| Crystal | Symmetry | Case | Method | Remark | Result | measured |
|---|---|---|---|---|---|---|
| AlScO3 | #161 | neutral Sc-site vacancy, supercell size: 40 atoms, reference: pure elements | DFT (r2SCAN) | - | ΔEf 13.66 eV | - |
| alpha′-InAg3 | - | (1 1 1) surface plane, 9.8-Å-thick slab | PET-OMAD-S (machine-learned potential) | - | γ_surf 0.79 J/m^2 | - |
| In4Au | #12 | (1 0 0) surface plane, 9.1-Å-thick slab | DFT (PBEsol) | - | γ_surf 0.50 J/m^2 | - |
| CrKRbCsF6 | #216 | - | DFT (PBEsol) | - | compression modulus 41 GPa | - |
| CrLiPBr | #156 | (11-20) surface plane, 3.5-Å-thick slab | HSEsol | - | maximum site-projected spin moment 3.336 Bohr magnetons | - |
| wurtzite AlAs | - | substitutional Te impurity at the As site, on 1 of 24 sublattice sites | r²SCAN+D4 | - | calculated largest gap near EF 2.027 eV; calculated occupied-unoccupied gap 0.000 eV | undoped AlAs (F-43m): band gap 2.16 eV |
| GeSiO4 | #109 | (1 1 0) surface plane, 4.3-Å-thick slab | HSE06@PBE | - | calculated minimum direct band gap 4.995 eV | - |
| PbBi | P4/mmm | (110) surface, 15.0 Å film | PW91 | - | DOS within ~0.2 eV of EF 0.651 states/eV per atom | - |
| Mn3Co3Pt2 | P4mm | Au substituting for Pt (next to 8 Co and 4 Mn), 12.5% Au | DFT (PBE) | not the ground state | cell parameter a 3.790 Å; length of lattice vector c 7.485 Å; mean dopant-site bond length (CN = 12) 2.659 Å; ΔV/V (per-atom volumes) 0.548 % | - |
| NbTaNa2O6 | #5 | - | MACE-MPA-0+D3(BJ) (machine-learned potential) | - | maximum zone-centre vibrational frequency of the computational cell 736.9 cm-1 | - |
| L12 NiFe3 | - | (1 1 1) surface plane, 8.0-Å-thick slab | DFT (LDA) | - | magnetic moment 1.80 μ_B/atom | - |
| GaN | - | (10-10) surface plane, 8.3-Å-thick slab | Tersoff (force field) | - | γ_surf 1.83 J/m^2 | - |
| α-Cr | - | (1 1 0) surface plane, 10.1-Å-thick slab | ADP (force field) | - | γ_surf 2.20 J/m^2 | Cr (Im-3m): mean surface energy 2.3 J/m² (solid-vapor, at the melting point) |
| Cd2P3Cl | #15 | (0 0 1) surface plane, 11.3-Å-thick slab | HSE06@PBE | - | calculated minimum direct band gap 0.539 eV | - |
| VScGe4 | #22 | (1 1 0) surface plane, 8.7-Å-thick slab | DFT (LDA) | doubtful: it includes the strain energy of another functional's geometry | γ_surf 1.48 J/m^2 | - |
| In2SeS | #164 | 2D sheet, 2-layer slab | DFT (LDA) | - | electron band mass 0.16 m_0 | - |
| GeSi2 | #2 | neutral Ge-site vacancy (next to 2 Ge and 2 Si), supercell size: 24 atoms | DFT (PBE) | doubtful | total spin magnetic moment of the cell 0.104 Bohr magnetons; maximum site-projected spin moment 0.014 Bohr magnetons | - |
| Ni | Fm-3m | - | DFT (LDA) | - | magnetic moment 0.61 μ_B/atom | saturation moment per atom 0.616 μB (extrapolated to 0 K) |
| TaGa2Al | I-4m2 | (100) surface, 7.6 Å film | PET-OMat-S (machine-learned potential) | - | γ_surf 1.64 J/m^2 | - |
| AlCu | #221 | - | MACE-MPA-0 (machine-learned potential) | - | V/N 13.2 A^3/atom | AlCu (C2/m): volume 14.03 Å³/atom (diffraction) |
| α-Si3N4 | - | neutral N-site vacancy (site 4 of 4), supercell size: 28 atoms | DFT (LDA) | - | total spin magnetic moment of the cell 1 Bohr magnetons; maximum site-projected spin moment 0.051 Bohr magnetons | - |
| FeCoPt2 | Pmmm | (110) surface, 8.8 Å film | DFT (PBE) | doubtful: the reference from which the result counts may be unsound | γ_surf 0.58 J/m^2 | - |
| ZnMgO2 | #166 | (10-10) surface plane, 3.5-Å-thick slab | PBE0@PBE | - | calculated minimum direct band gap 3.867 eV | ZnMgO2 (alloy, P63mc): band gap 4.5 eV (film) |
| Sn4Pt | #68 | - | DFT (r2SCAN) | doubtful | DOS within ~0.4 eV of EF 0.352 states/eV per atom | - |
| TaW | Cmm2 | (010) surface, 9.2 Å film | DFT (LDA) | - | calculated band gap 0.00 eV | - |
| VZrN2 | #164 | substitutional Ta impurity at the Zr site, -4.5% biaxial strain in the (0001) plane (indexed on the ordered cell), 1 in 9 | DFT (PBEsol) | - | DOS within ~0.4 eV of EF 0.518 states/eV per atom | - |
| Al3PAs2 | #156 | - | PET-OMAD-S (machine-learned potential) | - | ΔHf -0.47 eV/atom | - |
| SnGeSe2 | #26 | 2D sheet, 2-layer slab | HSE06@PBE | doubtful | ionization potential (IP) 5.03 eV | - |
| MgCaH4 | #11 | (1 0 0) surface plane, 5.8-Å-thick slab | HSE06+D3(BJ) | - | calculated band gap 3.89 eV | - |
| Cd2SeTe | #160 | (11-20) surface plane, 4.5-Å-thick slab | HSE06@PBE | - | electron affinity (EA) 3.32 eV | - |
| Fe2AsI | P4mm | sheet, 1 layer | PBE+D3(BJ) | doubtful | workfunction 5.17 eV | - |
| Ni2YLaC4 | #25 | neutral La antisite on the Y site, supercell size: 32 atoms | DFT (r2SCAN) | - | DOS within ~0.4 eV of EF 0.333 states/eV per atom | - |